In experiments on unstrained CdS (sphalerite, F-43m), the band gap is 2.42 eV (298 K). With HSE06@PBE, we obtain for cubic CdS (F4̄3m) (-2.25% biaxial strain in the (111) plane, other dimensions held) a calculated bandgap of 2.1 eV.
With WC, we obtain for IrCu (Pmmn) a DOS near EF (about ±0.2 eV) of 1.041 states/eV per atom and an average electron speed at the Fermi level of 2.839 10⁵ m/s.
With HSEsol, we obtain for PbTiO₃ (P4mm) (at 12 GPa) a calculated bandgap of 2.6 eV.
With PET-OMAD-S (machine-learned potential), we obtain for GaAlN₂ (R3̄m) a mean phonon thermal conductivity κph at a temperature of 300 K of 16.86 W/m·K, a κL perpendicular to c at room temperature of 17.21 W/m·K, a κL along the c axis at room temperature of 16.16 W/m·K and a Tr(κL)/3 at room temperature with zero isotopic mass variance of 16.96 W/m·K.
With DFT (PBEsol), we obtain for GaAl₂P₂Sb (P3m1) (+3% uniaxial strain along [0001]) (remark: without LO-TO splitting) an ω_max(Γ) of 395 cm^-1.
In experiments on SrSb2O6 (P-31m), a = 5.272, c = 5.366 Å (294 K, diffraction). With DFT (PBEsol), we obtain for PbSb2O6-type SrSb₂O₆ (P3̄1m) an a-axis lattice constant of 5.304 Å, a c lattice constant of 5.378 Å, a volumetric mass density of 5.412 g cm⁻³ and a mean NN distance of 2.066 Å.
With DFT (PBEsol), we obtain for KAs₄O₆Cl (P6/mmm) (remark: doubtful) a direction-averaged hole mass mh (harmonic mean) of 1.304 m_e.
Calculations on CsK₃H₄ (Pm3̄m) with PET-OMAD-S (machine-learned potential) yield a GH of 8.22 GPa, a Young's modulus E in the Hill approximation of 18.34 GPa, a maximum zone-centre phonon frequency ω_max of the modelled cell of 713.5 cm^-1, an E_mix (ref. KH and CsH, both Fm3̄m) of 28.99 meV/atom, a Poisson's ratio (Voigt–Reuss–Hill average) of 0.115 and a vL (polycrystal) of 2.978 km s⁻¹.
Calculations on WMoC (I4̄m2) with PET-MAD-S 1.6 (machine-learned potential) yield a GH of 141.1 GPa, a Young's modulus E in the Hill approximation of 365.5 GPa, an elastic tensor component C11 of 617.8 GPa, an elastic tensor component C12 of 133.0 GPa, an elastic tensor component C13 of 179.9 GPa and an elastic tensor component C33 of 467.1 GPa.
Calculations on GaBAs2 (P-4m2) with PET-MAD-S 1.6 (machine-learned potential) yield an average volume per atom of 18 Å³ per atom.
In experiments on YAu (Pm-3m), the volume is 22.54 Å³/atom (diffraction). Calculations on B2 YAu with optB88-vdW yield an average volume per atom of 23 Å³ per atom.
Calculations on TiNb₃ (P4/mmm) with PET-MAD-S 1.6 (machine-learned potential) yield a frequency of the lowest Γ-point optical mode (negative values denote imaginary frequencies) of 108.5 cm^-1.
Calculations on RhNiAl₂ (P4/mmm) with PET-OMAD-S (machine-learned potential) yield a GH of 72.31 GPa, a Young's modulus E in the Hill approximation of 190.4 GPa, an elastic tensor component C11 of 245.1 GPa, an elastic tensor component C12 of 119.5 GPa, an elastic tensor component C13 of 155.9 GPa and an elastic tensor component C33 of 202.2 GPa.
Calculations on NiCu2Zn (P4/mmm) with DFT (PBEsol) (remark: without LO-TO splitting) yield an ω_max(Γ) of 262 cm^-1.
Calculations on AuGa₂ (Fm3̄m) with CHGNet 0.3.0 (machine-learned potential) yield a frequency of the lowest Γ-point optical mode (negative values denote imaginary frequencies) of 70.33 cm^-1.
Calculations on Ta₂ZrC₃ (I4/mmm) with optB88-vdW yield a DOS near EF (about ±0.2 eV) of 0.308 states/eV per atom.